Simulation summary

Crystal; Symmetry; Case; Method; Mean atomic volume [Å^3/atom]; measured
Sc5Pt4Ge6; Immm, orthorhombic; -; DFT-r2SCAN; 17.5; -
Y2Zr2N3; R-3m, rhombohedral; -; DFT-r2SCAN; 15.4; -
MgBe2Se3; Cc; -; DFT-HSE06; 19.8; -
Sr2Bi3; Pnna, orthorhombic; -; DFT-r2SCAN; 35.8; volume 35.03 Å³/atom (diffraction)
Ti2WIn; Fm-3m, cubic; -; r²SCAN+rVV10; 16.9; -
Cu2Se3; Fdd2, orthorhombic; -; DFT-HSE06; 22.0; -
La16OsPd15Sb32; I-42m, tetragonal; -; r²SCAN+rVV10; 25.6; -
Ca4MgAl2Si3O14; P1, triclinic; -; r²SCAN+rVV10; 12.5; -
Zn2GeSe4; I-42m, tetragonal; -; DFT-r2SCAN; 24.5; -
Fe5GeB2; I4/mcm, tetragonal; -; DFT-r2SCAN; 10.3; -
Lu3Al5O12 garnet; -; -; DFT-HSE06; 10.6; -
La3MgAl2; P-3m1; -; DFT-r2SCAN; 28.8; -
Cu8PdAl15O32; C2/m, monoclinic; -; r²SCAN+U; 9.5; -
Ag2SiP2; I-42d, tetragonal; -; DFT-r2SCAN; 18.8; -
Ti2Pd2Pt; Cmcm, orthorhombic; -; r²SCAN+rVV10; 15.2; -
Ba8PrCr7F40; P1, triclinic; -; r²SCAN+U; 14.3; -
Cu2AlSe2S; P-3m1, trigonal; no spin; DFT-HSE06; 20.4; -
Sr3AlAs3; Cmce, orthorhombic; -; DFT-r2SCAN; 28.8; volume 28.48 Å³/atom (200 K, diffraction)
ZrNiIr; Imma; -; DFT-r2SCAN; 15.2; -
Gd2PdGe2; C2/m, monoclinic; -; DFT-r2SCAN; 21.3; -
BaSr2SiO5; I4/mcm, tetragonal; -; DFT-r2SCAN; 14.9; -
Cs2TaNiTe4; C2/c; -; r²SCAN+rVV10; 38.3; -
pyrite-type CdS2; Pa-3; -; DFT-r2SCAN; 21.3; -
La3InBr3; Pm-3m, cubic; -; r²SCAN+rVV10; 34.5; -
NaSCN; Pnma, orthorhombic; -; DFT-r2SCAN; 18.8; volume 19.36 Å³/atom (diffraction)
CsCd3Sn2; C2/m, monoclinic; -; DFT-r2SCAN; 31.1; -
RhPt3; I4/mmm, tetragonal; -; DFT-r2SCAN; 15.1; -
Y2S; R-3m, rhombohedral; -; DFT-r2SCAN; 26.0; -
Ca(N3)2; Fddd, orthorhombic; -; DFT-r2SCAN; 13.2; -
Sr3Bi5; Fdd2; -; DFT-r2SCAN; 36.3; -
ScV2O6; Cm, monoclinic; -; r²SCAN+U; 13.4; -
As3Se4; R-3m, rhombohedral; -; r²SCAN+D4; 22.8; -